corundum-type Mg4Ta2O9 (space group P-3c1) by HSE06+BSE → binding energy E_bind of the lowest momentum-direct exciton 1.055 eV, first bright exciton energy EX 5.116 eV, n at 589 nm including e–h interaction 1.998
LaClAt2 (space group R3m) by rev-vdW-DF2 → isotropic shear modulus μ (Hill approximation) 8.05 GPa, VRH Young's modulus 21.35 GPa, elastic stiffness coefficient c11 50.24 GPa, elastic stiffness coefficient c12 33.81 GPa, elastic stiffness coefficient c13 8.46 GPa
Ba3Sc2Bi4 (space group C2/m) by r²SCAN → cell volume per atom 39.7 Å³ per atom
BaLi2GeSSe3 (space group P1) by GGA-PBEsol (remark: doubtful: it relaxed to a cell whose proportions differ from the given one's by over 8%) → cell volume per atom 24.4 Å³ per atom
selenious anhydride (space group Fm-3m) by DD-r2SCANH → calculated bandgap energy 1.05 eV
Hf2TaWNi2Si6 (space group Cm) by SevenNet-0 (machine-learned potential) → cell volume per atom 15.4 Å³ per atom
TiAu4 (space group I4/m), [110] axis strained uniaxially by -1.5% by GGA-PBEsol → cell volume per atom 16.5 Å³ per atom
CaPt2Au4 (space group I4/mmm), [110] axis strained uniaxially by +2.4% by LDA → density of states N(E) averaged over approximately EF ± 0.2 eV 0.412 states/eV per atom
Rb4AuI2Cl (space group P-1) by HSE → energy relative to the ordered P2/m structure 4.731 meV per atom
AuCuFe2O4 (space group P-6m2), on the lattice of AgCuFe2O4 by GGA-PBEsol → density of states N(E) averaged over approximately EF ± 0.2 eV 0.856 states/eV per atom, spin polarization P close to the Fermi level -90.61 %, maximum site-projected spin moment 1.013 μ_B
CoNiAl6 (space group R3m) by EAM (force field) → B0 70 GPa
ordered Ba0.25Ca0.75O (space group Cmmm) by GGA-PBEsol (remark: doubtful) → hole conductivity effective mass (directional harmonic mean) 0.922 m₀
B19 WIr (space group Pmma), [001] axis strained uniaxially by -1.2% by PET-OMAD-S (machine-learned potential) → cell volume per atom 14.6 Å³ per atom; vs lab value: unstrained WIr (Pmma): volume 14.78 Å³/atom (diffraction)
LaHfSbO6 (space group P312) by SevenNet-0 (machine-learned potential) → B0 126 GPa
ordered Cd0.75Zn0.25S0.75Te0.25 (space group P3m1), [11-20] axis strained uniaxially by -2% by SevenNet-0+D3(BJ) (machine-learned potential) → strain energy 0.446 meV per atom, uniaxial tensile stress (negative in compression) -0.511 GPa
Fe6PtPd (space group Fm-3m) by MS2 → heat of formation -0.02 eV atom⁻¹